GeSi2N4 (space group Cc, monoclinic) ((001) biaxial strain, ε∥ = -2.25%, ε⊥ = 0) was studied in HSE06@PBE, where its computed direct band gap equals 5.423 eV.
Within r2SCAN+rVV10, Hf2SSe3 (space group P3m1, trigonal) (under biaxial strain of -1% in the (0001) plane) is found to have a ΔE vs. the undeformed cell of 2.595 meV per atom and a direction-averaged in-plane stress σip (positive for tension) of -1.638 GPa.
Na3H6PO7 (space group R3, rhombohedral) was studied in DFT (PBE), where its density equals 2.268 g/cm³, its average distance from each atom to its closest neighbor equals 1.403 angstrom, its lattice parameter along the a axis equals 8.475 angstrom, its cell length c equals 7.699 angstrom and its ⟨dNN⟩ (P site, 4-fold coordination) equals 1.566 angstrom.
Within DFT (LDA), Cd3Ca2As3 (space group P4mm, tetragonal) (in the Ca2In3As3 lattice) is found to have an electronic DOS in a window of about ±0.2 eV centered on the Fermi energy of 0.457 states/eV per atom.
Within DFT (LDA), HgMgAsBr (space group R3m, rhombohedral) is found to have a cell volume per atom of 28 Å³/atom.
Within DFT (PBE), ZrSiC2 (space group P3m1, trigonal) is found to have a formation energy per atom of -0.1 eV atom⁻¹.
cubic TiBaO3 was studied in DFT (r2SCAN), where its cell volume per atom equals 13 Å³/atom. In experiments on it, the volume is 13.61 Å³/atom (diffraction).
cubic perovskite RuBaO3 (at 4 gigapascals) was studied in DFT (r2SCAN), where its electronic DOS in a window of about ±0.2 eV centered on the Fermi energy equals 0.249 states/eV per atom, its degree of spin polarisation around EF equals -54.26 % and its maximum atom-resolved spin moment equals 1.240 μB.
Within PBE+D3(BJ), ZrHfCl8 (space group P2, monoclinic) is found to have a shortest center-to-vertex distance in the Cl coordination polyhedron of 2.310 angstrom and a maximum first-shell Cl–neighbour separation r_max of 2.679 angstrom.
Within DFT (PBE), FeSc2LaO6 (space group R32, rhombohedral) is found to have a formation energy per atom of -2.8 eV atom⁻¹.
Within DFT (PBEsol), Nb7MoN8 (space group Pmm2) is found to have a cell volume per atom of 10 Å³/atom.
AlGa2As3 (space group P3m1, trigonal) (in the Ga2AlP3 lattice) was studied in DFT (r2SCAN), where its conduction-band effective mass equals 0.34 m_0.
Within DFT (LDA), InAl4Sb5 (space group R3m) is found to have a formation energy per atom of -0.2 eV atom⁻¹.
MnZnTe2 (space group Cm) was studied in DFT (PBEsol), where its cell volume per atom equals 28 Å³/atom.
Within PET-OMAD-S (machine-learned potential), Nb3Ge (space group Pm-3m, cubic) (remark: doubtful: the cell is unstable against strain in DFT) is found to have an elastic stiffness c11 of 131.7 GPa, an elastic stiffness c12 of 174.1 GPa and an elastic stiffness c44 of 91.86 GPa.
Within DFT (LDA), epsilon-GaTe (space group P-6m2) (remark: doubtful: it includes the strain energy of another functional's geometry) is found to have a formation energy per atom of -0.3 eV atom⁻¹. Experimentally, GaTe (C2/m) has a formation enthalpy of -78 kJ/mol, or -0.40421 eV/atom (298 K, calorimetry).
V2CaBaO6 (space group P4/mmm, tetragonal) (non-spin-polarized) was studied in DFT (PBE), where its cell volume per atom equals 12 Å³/atom.
Within SevenNet-0 (machine-learned potential), NaLaZr2O6 (space group Pmm2) is found to have a lowest zone-centre optic mode frequency (negative when imaginary) of 48.23 1/cm.
Within r2SCAN+D3(BJ), BiAgF4 (space group R-3m, rhombohedral) is found to have a cell volume per atom of 15 Å³/atom.
Within GW (G0W0@PBEsol), In2ScAlN4 (space group Cm) is found to have a computed direct band gap of 2.231 eV.
Within WC, an atomically thin sheet of GaSe is found to have a reciprocal of the direction-averaged inverse hole effective mass of 2.975 m_0.
Zr3Sn (space group Fm-3m) was studied in SevenNet-0 (machine-learned potential), where its lowest zone-centre optic mode frequency (negative when imaginary) equals 108.9 1/cm.
Within DFT (PBEsol), ZnCaCd2Mg2Se6 (space group Cm, monoclinic) is found to have a formation energy per atom of -1.0 eV atom⁻¹.
RuCo3Si8 (space group R-3m) (+2.4% biaxial strain in the (0001) plane) was studied in DFT (r2SCAN), where its cell volume per atom equals 13 Å³/atom.
MgAg2Sc (space group Fm-3m, cubic) (under biaxial strain of -3.6% in the (110) plane) was studied in DFT (PBE), where its electronic DOS in a window of about ±0.2 eV centered on the Fermi energy equals 0.699 states/eV per atom, its ⟨vF⟩ equals 4.818 10⁵ m/s, its ΔE vs. the undeformed cell equals 27.09 meV per atom and its direction-averaged in-plane stress σip (positive for tension) equals -6.634 GPa.
Within DFT (LDA), GeSiO4 (space group Cm) (Cm order with 25% unlike pairs) is found to have a computed band gap of 3.8 eV.
Within optB88-vdW, Ti2CaGeO6 (space group Fm-3m, cubic) (at 3 gigapascals) (remark: doubtful) is found to have a reciprocal of the direction-averaged inverse hole effective mass of 1.270 m_0.
TiHfPbSrO6 (space group I-4, tetragonal) ((100) biaxial strain, ε∥ = +2%, ε⊥ = 0) was studied in DFT (PBE) (remark: doubtful), where its reciprocal of the direction-averaged inverse hole effective mass equals 1.477 m_0, its ΔE vs. the undeformed cell equals 8.260 meV per atom and its direction-averaged in-plane stress σip (positive for tension) equals 4.130 GPa.
GeSiC2 (space group R3m, rhombohedral) ((11-20) biaxial strain, ε∥ = +1%, ε⊥ = 0) was studied in PBE0@PBE, where its computed direct band gap equals 4.248 eV.
CsB2C6 (space group Amm2, orthorhombic) was studied in WC (remark: doubtful: the k-mesh, or the interpolation on it, may be too coarse), where its electronic DOS in a window of about ±0.2 eV centered on the Fermi energy equals 0.233 states/eV per atom.
Within DFT (r2SCAN), Co6ZrGe6 (space group P6/mmm, hexagonal) is found to have an electronic DOS in a window of about ±0.4 eV centered on the Fermi energy of 0.592 states/eV per atom.
Within revPBE, Si3GeO8 (space group P2, monoclinic) (remark: doubtful: it includes the strain energy of another functional's geometry) is found to have a formation energy per atom of -2.1 eV atom⁻¹.